When neutral Ga<sub>Se</sub> (site 6 of 7) in Ga<sub>7</sub>AlSe<sub>7</sub>S (No. 156) (48-atom simulation cell) is calculated with r2SCAN+D3(BJ) (remark: doubtful: the moment doesn't fit the electron count, so bands are partly filled on this k-mesh), the calculated widest gap near the Fermi level is 0.707 eV and the calculated gap between filled and empty levels is 0.000 eV.

We ran HSEsol on Mg<sub>3</sub>Cd<sub>3</sub>S<sub>2</sub>Te<sub>4</sub> (No. 1) and found that its calculated widest gap near the Fermi level is 1.906 eV and its calculated gap between filled and empty levels is 1.906 eV.

We ran WC on Ga substituting for C in K2PtC6N6 (P-31m) (1 in 18) and found that its calculated widest gap near the Fermi level is 2.308 eV and its calculated gap between filled and empty levels is 0.683 eV.

We ran DFT-HSE06 on Bi<sub>Mg</sub> in MgPbSe<sub>2</sub> (No. 160) (substituted fraction x = 1/7) and found that its calculated widest gap near the Fermi level is 0.781 eV and its calculated gap between filled and empty levels is 0.000 eV.

We ran M11 on neutral Va<sub>Te</sub> (site 1 of 3) in Pb<sub>6</sub>S<sub>2</sub>SeTe<sub>3</sub> (No. 5) (36-atom simulation cell) and found that its calculated widest gap near the Fermi level is 4.782 eV and its calculated gap between filled and empty levels is 4.782 eV.

We ran revPBE0 on Ruddlesden-Popper Ba2SnO4 (I4/mmm) and found that its calculated widest gap near the Fermi level is 5.061 eV and its calculated gap between filled and empty levels is 5.061 eV.

When neutral H<sub>i</sub> in Cu<sub>3</sub>P<sub>2</sub>O<sub>8</sub> (No. 146) (26-atom simulation cell) is calculated with PBE0 (remark: not the ground state; doubtful), the calculated widest gap near the Fermi level is 2.852 eV.

When Mg<sub>2</sub>Nb<sub>2</sub>O<sub>7</sub> (No. 2) is calculated with DD-RSH-CAM, the calculated widest gap near the Fermi level is 6.803 eV and the calculated gap between filled and empty levels is 6.803 eV.

We ran DSH on Ag2BeSiTe4 (I-4, tetragonal) and found that its calculated widest gap near the Fermi level is 1.897 eV and its calculated gap between filled and empty levels is 1.897 eV.

We ran HSE06+D3 on Cu substituting for Zn in BeZnI4 (I222) (1 in 8) and found that its calculated widest gap near the Fermi level is 2.928 eV, its calculated gap between filled and empty levels is 1.350 eV, its net spin moment of the cell is 1 μB and its largest spin moment on one atom is 0.430 μB.

When Ga<sub>Zn</sub> in PdZnF<sub>6</sub> (No. 148) (substituted fraction x = 1/4) is calculated with DD-RSH-CAM, the calculated widest gap near the Fermi level is 3.241 eV, the calculated gap between filled and empty levels is 0.000 eV, the net spin moment of the cell is 1 μB and the largest spin moment on one atom is 0.342 μB.

When neutral H<sub>i</sub> in Ga<sub>2</sub>Si<sub>2</sub>O<sub>7</sub> (No. 12) (33-atom simulation cell) is calculated with DFT-r2SCAN, the calculated widest gap near the Fermi level is 3.951 eV and the calculated gap between filled and empty levels is 0.000 eV.

We ran DFT-HSE06 on BaZrSiO<sub>5</sub> (No. 15) and found that its calculated widest gap near the Fermi level is 5.695 eV and its calculated gap between filled and empty levels is 5.695 eV.

We ran DD-r2SCANH on In<sub>Si</sub> in CaZnSi<sub>2</sub>O<sub>6</sub> clinopyroxene (substituted fraction x = 1/8) (remark: doubtful) and found that its calculated widest gap near the Fermi level is 4.349 eV.

When neutral Pb<sub>i</sub> in Pb<sub>6</sub>SSe<sub>3</sub>Te<sub>2</sub> (No. 12) (36-atom simulation cell) is calculated with DFT-HSE06, the calculated widest gap near the Fermi level is 0.353 eV and the calculated gap between filled and empty levels is 0.353 eV.

We ran DFT-HSE06 on neutral Te<sub>Hg</sub> in HgZn<sub>4</sub>S<sub>2</sub>Te<sub>3</sub> (No. 160) (40-atom simulation cell) and found that its calculated widest gap near the Fermi level is 0.592 eV, its calculated gap between filled and empty levels is 0.592 eV, its net spin moment of the cell is 2 μB and its largest spin moment on one atom is 0.578 μB.

We ran DD-r2SCANH on rock-salt CaO (Fm-3m) and found that its calculated widest gap near the Fermi level is 6.734 eV and its calculated gap between filled and empty levels is 6.734 eV. Experimentally, CaO (Fm-3m) has a band gap of 6.9 eV (direct, from optical data).

When Mo substituting for Zn in wurtzite ZnO (P63mc) (1 in 18) is calculated with DFT-HSE06 (remark: doubtful: the moment doesn't fit the electron count, so bands are partly filled on this k-mesh), the calculated widest gap near the Fermi level is 1.382 eV, the calculated gap between filled and empty levels is 0.000 eV, the net spin moment of the cell is 2.25 μB and the largest spin moment on one atom is 1.738 μB. Measurements on undoped ZnO (adamantine, P63mc) find a band gap of 3.3 eV (300 K).

When neutral Va<sub>O</sub> (site 2 of 7) in BaCuP<sub>2</sub>O<sub>7</sub> (No. 2) (44-atom simulation cell) is calculated with DFT-HSE06, the calculated widest gap near the Fermi level is 2.502 eV, the calculated gap between filled and empty levels is 2.502 eV, the net spin moment of the cell is 4 μB and the largest spin moment on one atom is 0.801 μB.

When Si<sub>Sn</sub> in CdSnPSb (No. 1) (substituted fraction x = 1/10) is calculated with DFT-HSE06, the calculated widest gap near the Fermi level is 0.734 eV and the calculated gap between filled and empty levels is 0.734 eV.

We ran HISS on Ge<sub>Hg</sub> in zinc-blende mercury selenide (No. 216) (substituted fraction x = 1/16) and found that its calculated widest gap near the Fermi level is 0.616 eV and its calculated gap between filled and empty levels is 0.616 eV. In experiments on undoped HgSe (F-43m), the band gap is 0.0 eV (zero-gap material).

When Sc<sub>3</sub>AlO<sub>6</sub> (No. 12) is calculated with DFT-HSE06, the calculated widest gap near the Fermi level is 4.942 eV and the calculated gap between filled and empty levels is 4.942 eV.

When a neutral Ga vacancy (site 3 of 3) in In3Ga3SeTe5 (Cm) (36-atom cell) is calculated with HSE06+D3(BJ), the calculated widest gap near the Fermi level is 0.282 eV and the calculated gap between filled and empty levels is 0.000 eV.

When a neutral Ga vacancy (site 4 of 6) in Ga6AlP6As (R3m) (42-atom cell) is calculated with DFT-HSE06 (remark: doubtful), the calculated widest gap near the Fermi level is 0.696 eV.

We ran SG4 on Pb<sub>Ba</sub> in BaLa<sub>2</sub>ZnO<sub>5</sub> (No. 140) (substituted fraction x = 1/4) and found that its calculated widest gap near the Fermi level is 3.231 eV and its calculated gap between filled and empty levels is 3.231 eV. When BaLa2ZnO5 (I4/mcm) is measured, the optical gap is 4.7 eV (roughly, from a Tauc plot for an indirect gap, at an unstated temperature, by diffuse reflectance, on a powder).

When Pb<sub>Cu</sub> in BaScCuSe<sub>3</sub> (No. 63) (16.7% Pb doping) is calculated with DFT-HSE06, the calculated widest gap near the Fermi level is 1.244 eV and the calculated gap between filled and empty levels is 0.000 eV.

When In2PSb (Pm) is calculated with DFT-HSE06, the calculated widest gap near the Fermi level is 0.323 eV and the calculated gap between filled and empty levels is 0.323 eV.

We ran B3LYP+SOC on neutral Hg<sub>i</sub> in Hg<sub>2</sub>SSe (No. 122) (32-atom simulation cell) and found that its calculated widest gap near the Fermi level is 0.970 eV and its calculated gap between filled and empty levels is 0.970 eV.

When neutral Va<sub>S</sub> (next to 1 Ac, 3 Na and 2 Y) in Na<sub>2</sub>AcYS<sub>4</sub> (No. 10) (32-atom simulation cell) is calculated with DFT-HSE06, the calculated widest gap near the Fermi level is 2.562 eV and the calculated gap between filled and empty levels is 0.643 eV.

When La<sub>Hf</sub> in hafnium trisulfide (HfS<sub>3</sub>) (No. 11) (substituted fraction x = 1/8) is calculated with HSE06+D3(BJ), the calculated widest gap near the Fermi level is 1.569 eV, the calculated gap between filled and empty levels is 0.321 eV, the net spin moment of the cell is 1 μB and the largest spin moment on one atom is 0.093 μB. Measurements on undoped HfS3 (ZrSe3 type, P21/m) find an optical gap of 2.8 eV (optical absorption).

We ran DFT-HSE06 on F substituting for O (5-fold site) in Rb2Sb2Al2O7 (P-3m1) (1 in 14) and found that its calculated widest gap near the Fermi level is 1.861 eV, its calculated gap between filled and empty levels is 1.565 eV and its net spin moment of the cell is 1 μB.

We ran HSE06+D3(BJ) on In_Cd in monoclinic Cd1 I4 Pb1 (#12) (substitution level 1/6) (remark: doubtful: the cell isn't fully relaxed) and found that its calculated widest gap near the Fermi level is 0.986 eV, its calculated gap between filled and empty levels is 0.000 eV, its net spin moment of the cell is 0.503 μB and its largest spin moment on one atom is 0.184 μB.